First-principles data

vacancy on a fourfold site next to Ti and Sr in Y2O3 at a relative chemical potential Δμ(O) of −2 eV
functional: our DFT code (r2SCAN, Freysoldt)
trap depth of the first electron: 1.89 eV
correlation energy (U): 0.558 eV
EB: 1.54 eV

Al2TeSe2 (#109), P_Se center
functional: the study of a defect (r2SCAN+rVV10, against HSE06's band edges)
formation energy of the defect with the Fermi level at mid-gap, under growth conditions that favour it: 0.61 eV

Σ5(210) vanadium bicrystal with two boron atoms at the interface
functional: our DFT code (PBE)
excess energy per unit grain boundary area: -2.42 J/m²
grain-boundary segregation energy E_seg: -2.25 eV per solute
embrittling potency: -0.433 eV per solute

Y3Ni2Rh2I (#187)
functional: r2SCAN+rVV10
remark: the magnetic order is undecided
maximum local magnetic moment: 0.26 μ_B
saturation magnetization: 0.00 T
modulus of the electron spin polarization P(EF): 0.0 %
energy of the lowest non-ferromagnetic order relative to the ferromagnetic state: -0.5 meV per magnetic atom

20 µm of 2H-Si, doped to 4e15 cm⁻³
functional: Quantum ESPRESSO (PBE)
reverse bias at breakdown: 97.8 V
peak electric field at breakdown: 0.347 MV/cm
electron drift velocity under breakdown conditions: 0.775 10⁷ cm/s
hole-initiated impact ionisation threshold (Eth,h): 2.03 eV

Ba3Cu2Au2 (Immm), (010) surface
functional: GGA-PBE
specific surface energy: 0.2 J/m²

K2GeWO6 (#225)
functional: HSE
computed Eg^dir: 4.07 eV

BaMgSi (#129)
functional: r2SCAN+rVV10
volume per atom: 28 Å^3/atom
observed: volume = 27.88 Å³/atom (diffraction)

LaRuSi3 (100) (#107)
functional: r²SCAN
specific surface energy: 1.4 J/m²

Cs2TeI4 (P4/mmm)
functional: r2SCAN+rVV10
volumetric mass density: 4.19 g/cc
formation energy with respect to competing phases: 53 meV per atom
cohesive energy: 2.49 eV per atom

Ir2SiB2 (I4/mmm), (103) surface
functional: GGA-PBE
work function Φ: 5.0 eV

ThAu4Pb (F-43m)
functional: r²SCAN
E_form: -0.3 eV per atom

ordered ZnIn0.75Al1.25Se4 (110) (#81)
functional: r2SCAN+rVV10
IE (semilocal DFT): 6.94 eV
χ (semilocal DFT): 4.81 eV

La2Ni5C3 (#127)
functional: r²SCAN
volumetric mass density: 7.32 g/cc
formation energy with respect to competing phases: -45 meV per atom
cohesive energy: 5.72 eV per atom
DOS at the Fermi level: 0.23 per eV per atom

GaAs:Mg (N_Mg = 10^20.58 cm⁻³, T_growth = 900 °C, anion share = 0.6)
functional: our DFT code (r2SCAN)
remark: in holes, at the solubility limit
base-10 logarithm of the doping limit per cm³: 19.71

Ce7N8Te2 (C2/m), (001) surface
functional: r2SCAN+rVV10
valence band maximum below the vacuum level: 3.0 eV

PaCF (#186)
functional: r²SCAN
volumetric mass density: 9.79 g/cc
formation energy with respect to competing phases: 47 meV per atom
cohesive energy: 6.89 eV per atom

YAlF6 (R-3)
functional: r2SCAN+rVV10
volume per atom: 13 Å^3/atom

BMe2Cl, 100 °C
functional: B3LYP-D3(BJ) saddle energies with OrbMol vibrations in transition-state theory
log10 of the selectivity ratio in favor of oxide: -5.09

B2 ZrRu (211) (#221)
functional: r2SCAN+rVV10
work function Φ: 3.4 eV

Hf2NiGa8 (#123), H_i center
functional: r²SCAN
H binding energy (one added atom): -0.68 eV
relaxation volume of one H interstitial: 2.3 Å3
change in total cell magnetisation on addition of one hydrogen atom: 0.00 μ_B

Rb3Cu8S6 (#12)
functional: GGA-PBE
E_form: -0.5 eV per atom

indium arsenate (InAsO4) (#13)
functional: G0W0 with the Wannier-Mott model (from r2SCAN)
remark: with the Wannier-Mott model standing in for that equation, estimated for the indirect exciton, with the direct one at 3.62 eV
computed G0W0+BSE optical gap: 3.51 eV

SrAgGe (#62)
functional: GGA-PBE
volumetric mass density: 6.03 g/cc
formation energy with respect to competing phases: 8 meV per atom
cohesive energy: 3.05 eV per atom
DOS at the Fermi level: 0.62 per eV per atom

Mo3S6Br2 (#38)
functional: r2SCAN+D4
E_form: -0.8 eV per atom

Pd(100)/MgO/MgO/NiO at −2% strain
functional: VASP (PBE+U)
Φ: 4.03 eV
ordering energy E_order: 545 meV
thin-film stress: -29.6 N/m
W_sep: 0.703 J/m²

LiY2Os (111) (#225)
functional: r2SCAN+rVV10
work function Φ: 2.8 eV

TaO(PO4) (P4/n)
functional: r2SCAN+U, scaled to measurement
Mn⁴⁺ ²E emission energy (r2SCAN+U): 1.61 eV

Y2Pd2Cd (#127), H_i center
functional: r²SCAN
H binding energy (one added atom): 0.18 eV
relaxation volume of one H interstitial: 3.2 Å3
change in total cell magnetisation on addition of one hydrogen atom: 0.00 μ_B

4H-SiC, doped with 10^17.9 cm⁻³ Al, grown at 1400 °C with anion share 1 and 10^−3 bar of hydrogen, annealed at 1250 °C
functional: our DFT code (r2SCAN)
remark: hydrogen from H2 or its compound with the anion, whichever gives it the lower chemical potential
log10 of the free hole concentration p in cm⁻³: 17.38
thermodynamic supersaturation: -1.16 eV

LuIrSi3 (#107)
functional: r²SCAN
E_form: -0.7 eV per atom

PrNi2As2 (#129)
functional: r²SCAN
remark: 4f moments left out
magnetic moment: 0.0 μB/atom